First-principles data

* Sc-Pd-Ag compound ScPd$_{2}$Ag (space group P4/mmm), cadmium at the silver position ($\mathrm{Cd_{Ag}}$), 1 out of 8: DFT (r2SCAN) density of states within about 0.4 eV of the Fermi level 0.587 states/eV per atom
* (010)-oriented Pb$_{5}$SSe$_{2}$Te$_{2}$ surface (space group Immm), 9.3 Å thick film: PET-OMat-S (machine-learned potential) surface energy 0.2 J/m2
* (110)-oriented Zr$_{4}$CN$_{3}$ surface (space group P4/mmm), 4.6 Å thick film: DFT (PBEsol) density of states within about 0.2 eV of the Fermi level 0.423 states/eV per atom
* Mg$_{2}$Cd$_{2}$S$_{3}$Se (space group Cm): hybrid DFT (HSE06) (remark: doubtful) hole mass (harmonic mean over directions) 0.619 m_e
* Mn-Rh-Co-Ga compound MnRhCoGa (space group F$\bar{4}$3m): DFT (r2SCAN) net moment 1.1 μB/atom; vs observed: MnRhCoGa (alloy, Fm-3m): saturation moment per atom = 0.8475 μB (5 K, SQUID magnetometry)
* BaYMn4P4 (space group P4/mmm), neutral Ba-on-Y antisite, 40-atom cell: DFT (PBEsol) density of states within about 0.4 eV of the Fermi level 0.783 states/eV per atom, spin polarisation near the Fermi level -24.69 %, net spin moment of the cell 18.37 μB, largest spin moment on one atom 1.155 μB
* Pd-Zn-In compound Pd$_{3}$ZnIn$_{2}$ (space group P4/mmm), (101)-oriented surface, 12.0 Å thick film: hybrid DFT (HSE06) (remark: doubtful: it includes the strain energy of another functional's geometry) surface energy 1.3 J/m2
* hafnium titanium germanide HfTiGe (space group I4/mmm): DFT (PBEsol) energy of formation -0.7 eV/atom
* La2AuGa7 (space group P-4m2), neutral La vacancy, 30-atom cell: DFT (PBEsol) density of states within about 0.4 eV of the Fermi level 0.338 states/eV per atom
* niobium chromium ruthenium nitride Nb$_{2}$CrRuN$_{2}$ (space group P4mm), neutral vacancy on the nitrogen sublattice ($\mathrm{V_{N}}$) (next to 1 Cr and 5 Nb), supercell of 24 atoms: hybrid DFT (HSE06) density of states within about 0.4 eV of the Fermi level 0.301 states/eV per atom, spin polarisation near the Fermi level 6.08 %, net spin moment of the cell 7.161 μB, largest spin moment on one atom 3.115 μB
* Ba-Mg-Ga compound BaMg$_{3}$Ga$_{2}$ (space group P$\bar{1}$): DFT (PBEsol) density of states within about 0.4 eV of the Fermi level 0.482 states/eV per atom
* InGaPSb (space group Pmm2), neutral indium on the antimony site ($\mathrm{In_{Sb}}$) (next to 4 In), 32-atom supercell, referenced to the pure elements: hybrid DFT (HSE06) (remark: doubtful: it includes the strain energy of another functional's geometry) defect formation energy 1.3 eV
* CrCuAl2 (space group P4/mmm), neutral Cr vacancy, 32-atom cell: HSEsol density of states within about 0.4 eV of the Fermi level 0.283 states/eV per atom, spin polarisation near the Fermi level 4.99 %, net spin moment of the cell 20.14 μB, largest spin moment on one atom 3.378 μB
* sodium thallium arsenide Na$_{2}$TlAs (space group P2$_{1}$/m), (010)-oriented surface, 4.5 Å thick film: optPBE-vdW (remark: doubtful: it includes the strain energy of another functional's geometry) surface energy 0.4 J/m2
* HfSe3 (space group P21/m): rVV10 bulk modulus 36 GPa
* Br2Cl4Cs2Ir(101) surface (space group I4/mmm, tetragonal), 11.9 Å slab: hybrid DFT (HSE06) electron affinity 5.3 eV
* alpha-zinc orthovanadate, copper at the vanadium position ($\mathrm{Cu_{V}}$), 1 out of 4: r²SCAN+rVV10 theoretical widest gap near the Fermi level 1.870 eV, theoretical gap between filled and empty levels 0.045 eV; vs observed: undoped Zn3V2O8 (Cmce): band gap = 2.96 eV (powder, UV-vis absorption edge with integrating sphere)
* YZrP2 (space group R-3m): DFT (r2SCAN) theoretical band gap 0.0 eV
* YNi4Sb2 (space group P42/mnm), (100) surface, 3.7 Å film: DFT (r2SCAN) density of states within about 0.2 eV of the Fermi level 1.297 states/eV per atom
* Ba-Mg-Ag compound Ba$_{4}$Mg$_{3}$Ag (space group P4/mmm), gold at the magnesium position ($\mathrm{Au_{Mg}}$) (14-fold site), 1 out of 12: r²SCAN+SOC (remark: doubtful: it includes the strain energy of another functional's geometry) substitution energy -1.1 eV
* Sr2LaAg6 (space group P6/mmm), (10-10) surface, 21.3 Å film: DFT (PBEsol) surface energy 0.8 J/m2
* barium magnesium zinc germanide Ba$_{4}$Mg$_{3}$ZnGe$_{4}$ (space group Imm2): SevenNet-0 (machine-learned potential) energy of formation -0.5 eV/atom
* (010)-oriented dimanganese boride surface (space group Fddd), 3.5 Å thick film: DFT (LDA) density of states within about 0.2 eV of the Fermi level 1.067 states/eV per atom, spin polarisation near the Fermi level 25.10 %, largest spin moment on one atom 3.019 μB
* scandium selenide Sc$_{6}$Se$_{5}$ (space group C2/m): PET-OMat-S (machine-learned potential) shear modulus (Hill average) 26.85 GPa, Young's modulus (Hill average) 70.85 GPa, Poisson's ratio (Hill average) 0.319, longitudinal speed of sound in a polycrystal 4.664 km/s, transverse speed of sound in a polycrystal 2.403 km/s, elastic Debye temperature 287.8 K
* sodium mercury fluoride NaHgF$_{3}$ (space group R3c), (11$\bar{2}$0)-oriented surface, 11.7 Å thick film: MS0 electron affinity 5.0 eV
* (10$\bar{1}$0)-oriented cesium hydride surface (space group P6$_{3}$/mmc), 18.6 Å thick film: DFT (r2SCAN) surface energy 0.2 J/m2
* barium scandium bismuth oxide Ba$_{3}$Sc$_{2}$BiO$_{9}$ (space group P$\bar{3}$m1), neutral scandium on the barium site ($\mathrm{Sc_{Ba}}$) (site 1 of 2), supercell of 30 atoms: hybrid DFT (HSE06) density of states within about 0.4 eV of the Fermi level 0.386 states/eV per atom
* SrH$_{4}$O$_{2}$Cl$_{2}$ (space group C2/c), sulfur at the chlorine position ($\mathrm{S_{Cl}}$), 1 out of 8: r²SCAN+D3(BJ) net spin moment of the cell 1 μB, largest spin moment on one atom 0.518 μB
* MgY$_{3}$Pd$_{2}$CuAl$_{2}$ (space group Amm2): DFT (r2SCAN) density of states within about 0.4 eV of the Fermi level 0.589 states/eV per atom
* scandium hafnium nitride ScHfN$_{2}$ (space group P4/mmm), lead at the hafnium position ($\mathrm{Pb_{Hf}}$), 1 out of 8: DFT (r2SCAN) density of states within about 0.4 eV of the Fermi level 0.185 states/eV per atom
* SrCuS2 (space group Cmcm), (001) surface, 9.0 Å film: DFT (r2SCAN) surface energy 0.6 J/m2
* Sn$_{2}$Ge$_{6}$Se$_{7}$Te (space group Cm), indium at the germanium position ($\mathrm{In_{Ge}}$) (site 1 of 5), 1 out of 12: rVV10 theoretical widest gap near the Fermi level 0.533 eV, theoretical gap between filled and empty levels 0.000 eV